Computed values

Ga$_5$Ba [P6/mmm] by rev-vdW-DF2 (remark: doubtful: it includes the strain energy of another functional's geometry) → E$_f$ -0.31 eV per atom
Ga$_2$Te$_5$ [C2/m], sheet, thickness 1 layer by rVV10 → E$_f$ -0.09 eV per atom
V$_3$TiB$_4$ [Cm] by MACE-MPA-0 (machine-learned potential) → E$_f$ -0.85 eV per atom
Ba2Se3S [P1] by hybrid DFT (HSE06) → E$_f$ -1.57 eV per atom
NiLu [Pnma] by DFT (r2SCAN) → E$_f$ -0.47 eV per atom; vs lab value: formation enthalpy = -95 kJ/mol (give or take 0.023, by high-temperature direct synthesis calorimetry)
Au$_3$AgLa$_4$ [Pm] by DFT (r2SCAN) → E$_f$ -0.76 eV per atom
CuBaSi [P2$_1$3] by OFR2 (remark: doubtful: it includes the strain energy of another functional's geometry) → E$_f$ -0.35 eV per atom
Zr$_{6}$MoRh [I4/mmm] by BEEF-vdW (remark: doubtful: it includes the strain energy of another functional's geometry) → E$_f$ -0.21 eV per atom
Al$_7$Ni$_2$Co$_3$Pt$_2$ [P2/m] by BEEF-vdW (remark: doubtful) → E$_f$ -0.69 eV per atom
Rb$_5$KBr$_6$ [Cm] by r2SCAN+D4 → E$_f$ -2.09 eV per atom
ordered Sc$_{0.5}$In$_{0.5}$N [Pmc2$_1$] by LAK (remark: doubtful: it includes the strain energy of another functional's geometry) → E$_f$ -1.01 eV per atom
In$_4$Rh$_6$NbTi [I4/mmm] by optB88-vdW (remark: doubtful: it includes the strain energy of another functional's geometry) → E$_f$ -0.42 eV per atom